| Formula | Space group | System | Theory | Remark | Result | lab value |
|---|---|---|---|---|---|---|
| Ba₂CuO₂F₂ | I4/mmm, tetragonal | under 4 GPa | r²SCAN | - | unit-cell parameter a 3.868 angstrom; lattice constant c 14.35 angstrom; volumetric mass density 6.316 g/cc; average nearest-neighbor distance 2.347 angstrom; shortest Cu–X distance (X in the first shell) 1.934 angstrom; first-shell Cu bond distance (max.) 1.934 angstrom | - |
| Mn₂AlZn | P4/mmm, tetragonal | - | r²SCAN | - | unit-cell parameter a 3.852 angstrom; lattice constant c 3.678 angstrom; volumetric mass density 6.154 g/cc; average nearest-neighbor distance 2.663 angstrom | - |
| TiWS₂Se₂ | P3̄m1, trigonal | -0.5% (0001) biaxial strain | r2SCAN+D3(BJ) | - | unit-cell parameter a 3.291 angstrom; lattice constant c 25.15 angstrom; volumetric mass density 6.388 g/cc; average nearest-neighbor distance 2.451 angstrom; shortest Ti–X distance (X in the first shell) 2.395 angstrom; first-shell Ti bond distance (max.) 2.542 angstrom | - |
| 1T-ZrTe₂ | P3̄m1, trigonal | uniaxially strained by +2% along [112̄0] | r2SCAN+D3(BJ) | - | unit-cell parameter a 3.992 angstrom; lattice constant c 6.672 angstrom; volumetric mass density 6.176 g/cc; average nearest-neighbor distance 2.899 angstrom; shortest Te–X distance (X in the first shell) 2.899 angstrom; first-shell Te bond distance (max.) 2.913 angstrom | unstrained ZrTe2 (P-3m1): density = 6.38 g/cm³; unstrained ZrTe2 (octahedral, P-3m1): a = 3.95, c = 6.63 Å (metal-rich sample) |
| Hf₉Ni₁₁ | I4/m, tetragonal | under 2 GPa | r²SCAN | - | unit-cell parameter a 9.771 angstrom; lattice constant c 6.358 angstrom; volumetric mass density 12.32 g/cc; average nearest-neighbor distance 2.602 angstrom; shortest Ni–X distance (X in the first shell) 2.579 angstrom; first-shell Ni bond distance (max.) 3.074 angstrom | Hf9Ni11 (I4/m) at ambient pressure: a = 9.801, c = 6.532 Å (polycrystal, powder XRD) |
| LaRuMnSi2 | I-4m2 | - | r²SCAN | - | unit-cell parameter a 4.097 angstrom; lattice constant c 10.57 angstrom; volumetric mass density 6.570 g/cc; average nearest-neighbor distance 2.580 angstrom | - |
| wurtzite-stannite Cu₂CdSiS₄ | - | - | HSE06 | - | unit-cell parameter a 7.640 angstrom; b-axis lattice constant 6.501 angstrom; lattice constant c 6.267 angstrom; volumetric mass density 4.223 g/cc; average nearest-neighbor distance 2.232 angstrom; shortest S–X distance (X in the first shell) 2.135 angstrom | a = 7.6, b = 6.48, c = 6.25 Å (diffraction, on the paper's own axes), density = 4.27 g/cm³ (orthorhombic, X-ray density) |
| LuAu₃As₂ | C2/m, monoclinic | under 10 GPa | PBEsol | - | unit-cell parameter a 15.13 angstrom; b-axis lattice constant 4.220 angstrom; lattice constant c 7.023 angstrom; volumetric mass density 14.13 g/cc; average nearest-neighbor distance 2.556 angstrom; shortest Lu–X distance (X in the first shell) 2.774 angstrom | - |
| Cr3B2 | P4/mbm | - | PBEsol | - | unit-cell parameter a 5.523 angstrom; lattice constant c 2.849 angstrom; volumetric mass density 6.787 g/cc; average nearest-neighbor distance 2.035 angstrom | Cr3B2 (phase not stated): density = 6.1 g/cm³ |
| Ta₂O₅ | C2/m, monoclinic | -1.5% (010) biaxial strain | HSE06 | - | unit-cell parameter a 8.480 angstrom; b-axis lattice constant 6.766 angstrom; lattice constant c 5.795 angstrom; volumetric mass density 5.912 g/cc; average nearest-neighbor distance 1.870 angstrom; shortest Ta–X distance (X in the first shell) 1.849 angstrom | unstrained Ta2O5 (phase not stated): density = 8.2 g/cm³ (given as specific gravity) |
| Ge₃AsO₄F₃ | R3, rhombohedral | under 4 GPa | r²SCAN | - | unit-cell parameter a 11.01 angstrom; lattice constant c 4.486 angstrom; volumetric mass density 4.380 g/cc; average nearest-neighbor distance 1.797 angstrom; shortest As–X distance (X in the first shell) 1.688 angstrom; first-shell As bond distance (max.) 1.691 angstrom | - |
| Hf₄AuZnC₂ | P6̄m2, hexagonal | - | r²SCAN | - | unit-cell parameter a 3.267 angstrom; lattice constant c 14.07 angstrom; volumetric mass density 12.78 g/cc; average nearest-neighbor distance 2.436 angstrom | - |
| PbHg₄S₅ | I4/mmm, tetragonal | under 1 GPa | r²SCAN | - | unit-cell parameter a 3.990 angstrom; lattice constant c 27.51 angstrom; volumetric mass density 8.872 g/cc; average nearest-neighbor distance 2.708 angstrom; shortest S–X distance (X in the first shell) 2.667 angstrom; first-shell S bond distance (max.) 2.854 angstrom | - |
| MgLu3Rh3Cu2 | Amm2 | -1.6% biaxial strain in the (001) plane | r²SCAN | - | unit-cell parameter a 3.860 angstrom; b-axis lattice constant 11.64 angstrom; lattice constant c 7.069 angstrom; volumetric mass density 10.30 g/cc; average nearest-neighbor distance 2.646 angstrom; shortest Rh–X distance (X in the first shell) 2.541 angstrom | - |
| γ''-NbNi₃ | - | -1.5% (001) biaxial strain | r²SCAN | - | unit-cell parameter a 3.551 angstrom; lattice constant c 7.534 angstrom; volumetric mass density 9.403 g/cc; average nearest-neighbor distance 2.511 angstrom; shortest Ni–X distance (X in the first shell) 2.511 angstrom; first-shell Ni bond distance (max.) 2.588 angstrom | unstrained NbNi3 (D022, I4/mmm): a = 3.62, c = 7.41 Å |
| Ba₂ZnHgO₄ | P2/m, monoclinic | - | PBEsol | - | unit-cell parameter a 6.666 angstrom; b-axis lattice constant 4.088 angstrom; lattice constant c 7.085 angstrom; volumetric mass density 5.556 g/cc; average nearest-neighbor distance 2.053 angstrom; interaxial angle β in the conventional cell 110.6 ° | - |
| CaSnC₂O₆ | R3̄, rhombohedral | +3% (0001) biaxial strain | HSE06 | - | unit-cell parameter a 5.263 angstrom; lattice constant c 16.94 angstrom; volumetric mass density 3.418 g/cc; average nearest-neighbor distance 1.526 angstrom; shortest O–X distance (X in the first shell) 1.288 angstrom; first-shell O bond distance (max.) 1.288 angstrom | - |
| Mn₃Fe₂Ni₂ | Imm2, orthorhombic | under 15 GPa | PBEsol | doubtful | unit-cell parameter a 2.374 angstrom; b-axis lattice constant 3.458 angstrom; lattice constant c 16.76 angstrom; volumetric mass density 9.507 g/cc; average nearest-neighbor distance 2.371 angstrom | - |
| NbW2Mo8 | C2/m | - | r²SCAN | - | unit-cell parameter a 13.07 angstrom; b-axis lattice constant 4.480 angstrom; lattice constant c 6.904 angstrom; volumetric mass density 11.65 g/cc; average nearest-neighbor distance 2.724 angstrom; interaxial angle β in the conventional cell 120.0 ° | - |
| V₃TeSe | Cmcm, orthorhombic | - | r2SCAN+D3(BJ) | - | unit-cell parameter a 4.519 angstrom; b-axis lattice constant 17.41 angstrom; lattice constant c 4.541 angstrom; volumetric mass density 6.681 g/cc; average nearest-neighbor distance 2.574 angstrom | - |
| ordered SnS₁.₂₅Te₀.₇₅ | P3m1, trigonal | uniaxially strained by +2% along [11̄00] | r2SCAN+D3(BJ) | - | unit-cell parameter a 3.870 angstrom; lattice constant c 24.84 angstrom; volumetric mass density 5.320 g/cc; average nearest-neighbor distance 2.702 angstrom; shortest Sn–X distance (X in the first shell) 2.603 angstrom; first-shell Sn bond distance (max.) 2.905 angstrom | - |
| Ba₄Zr₃S₁₀ | I4/mmm, tetragonal | uniaxially strained by -1.5% along [110] | HSE06 | - | unit-cell parameter a 4.989 angstrom; lattice constant c 35.69 angstrom; volumetric mass density 4.277 g/cc; average nearest-neighbor distance 2.683 angstrom; shortest S–X distance (X in the first shell) 2.489 angstrom; first-shell S bond distance (max.) 2.596 angstrom | - |
| Pb₅SnS₆ | P2/m, monoclinic | under 1.5 GPa | r²SCAN | - | unit-cell parameter a 7.228 angstrom; b-axis lattice constant 4.172 angstrom; lattice constant c 10.22 angstrom; volumetric mass density 7.260 g/cc; average nearest-neighbor distance 2.934 angstrom; shortest S–X distance (X in the first shell) 2.907 angstrom | - |
| ScAuAl | P-62c | - | PBEsol | doubtful: the k-mesh, or the interpolation on it, may be too coarse | unit-cell parameter a 7.115 angstrom; lattice constant c 7.435 angstrom; shortest Sc–X distance (X in the first shell) 2.835 angstrom; first-shell Sc bond distance (max.) 3.165 angstrom | a = 7.229, c = 7.242 Å (single crystal, 295 K, single-crystal X-ray diffraction) |
| TiVMo₂N₂ | Amm2, orthorhombic | - | r²SCAN | - | unit-cell parameter a 2.926 angstrom; b-axis lattice constant 7.202 angstrom; lattice constant c 6.717 angstrom; volumetric mass density 7.479 g/cc; average nearest-neighbor distance 1.979 angstrom | - |
| Ba₃Mg₂Cu₂Bi₄ | P3̄m1, trigonal | +2% (0001) biaxial strain | r²SCAN | - | unit-cell parameter a 4.882 angstrom; lattice constant c 17.64 angstrom; volumetric mass density 6.492 g/cc; average nearest-neighbor distance 3.082 angstrom; shortest Ba–X distance (X in the first shell) 3.576 angstrom; (0001) out-of-plane strain -1.306 % | - |
| CsBrF₆ | R3̄m, rhombohedral | uniaxially strained by -1.5% along [0001] | HSE06 | - | unit-cell parameter a 5.887 angstrom; lattice constant c 15.81 angstrom; volumetric mass density 3.432 g/cc; average nearest-neighbor distance 2.047 angstrom; shortest Cs–X distance (X in the first shell) 3.335 angstrom; first-shell Cs bond distance (max.) 3.335 angstrom | - |
| TiW2CrN4 | P3m1 | - | r²SCAN | - | unit-cell parameter a 2.838 angstrom; lattice constant c 22.06 angstrom; volumetric mass density 11.30 g/cc; average nearest-neighbor distance 2.122 angstrom; shortest Cr–X distance (X in the first shell) 2.036 angstrom; first-shell Cr bond distance (max.) 2.124 angstrom | - |
| BiTeCl | - | nanosheet | r²SCAN | - | unit-cell parameter a 4.283 angstrom; average nearest-neighbor distance 2.975 angstrom; out-of-plane distance between the outermost atoms 3.358 angstrom | - |
| C₁₄H₁₂N₂O₄ | P1̄, triclinic | - | r2SCAN+D3(BJ) | doubtful: two programs disagree under rVV10 | unit-cell parameter a 3.762 angstrom | a = 3.804, b = 8.874, c = 9.876 Å (single crystal, 150 K, single-crystal diffraction, on the paper's own axes) |
| Lu2Si2O7 | C2/m | at 4.5 GPa | HSE06 | - | unit-cell parameter a 6.723 angstrom; b-axis lattice constant 8.757 angstrom; lattice constant c 4.685 angstrom; volumetric mass density 6.373 g/cc; average nearest-neighbor distance 1.721 angstrom; shortest Lu–X distance (X in the first shell) 2.183 angstrom | Lu2Si2O7 (C2/m): a = 6.762, b = 8.835, c = 4.711 Å (293 K, X-ray diffraction, on the paper's own axes); Lu2Si2O7 (thortveitite type, monoclinic, C2/m) at ambient pressure: density = 6.23 g/cm³ |
| C₃₂H₁₆O₆ | P2₁/c, monoclinic | under 2 GPa | r2SCAN+D3(BJ) | - | unit-cell parameter a 7.159 angstrom; b-axis lattice constant 6.846 angstrom; lattice constant c 20.29 angstrom; volumetric mass density 1.704 g/cc; average nearest-neighbor distance 1.178 angstrom; shortest C–X distance (X in the first shell) 1.078 angstrom | - |